First-principles data

TiGe$_{2}$O$_{6}$ in C222 by PBE → average volume per atom 18.3 Å^3/atom
ErHo$_{7}$FeCd$_{3}$ in P6$_{3}$mc by PBE → average volume per atom 26.5 Å^3/atom
Co$_{3}$PdB$_{2}$ in Fmm2 by PBEsol → average volume per atom 9.2 Å^3/atom
V5CN4 in R-3m, -1% biaxial strain in the (11-20) plane by PBEsol → average volume per atom 8.4 Å^3/atom
SnMoSe$_{4}$ in P$\bar{6}$m2 by rev-vdW-DF2 → average volume per atom 23.1 Å^3/atom
CaZnNI in R3m by PBE → average volume per atom 19.8 Å^3/atom
HfSeS in P$\bar{3}$m1, biaxial ε$_{∥}$ = -1.5%, (0001) plane by LDA → average volume per atom 21.4 Å^3/atom
ordered AlP$_{0.75}$As$_{0.25}$ in Cm by PET-OMAD-S (machine-learned potential) → average volume per atom 21.0 Å^3/atom
CaMnSi in P4/nmm by PBEsol → average volume per atom 19.1 Å^3/atom [expt.: volume 20.82 Å³/atom (diffraction)]
Ni$_{4}$Hg$_{3}$Sn$_{3}$ in P2/m, biaxial ε$_{∥}$ = +0.75%, (001) plane by LDA → average volume per atom 17.0 Å^3/atom
HfTa$_{3}$O$_{8}$ in R$\bar{3}$ by SevenNet-0 (machine-learned potential) → average volume per atom 11.3 Å^3/atom
Mg$_{2}$HgZn$_{2}$Te$_{5}$ in Cm, R3m ordering, 0% unlike pairs by SevenNet-l3i5 (machine-learned potential) → average volume per atom 33.0 Å^3/atom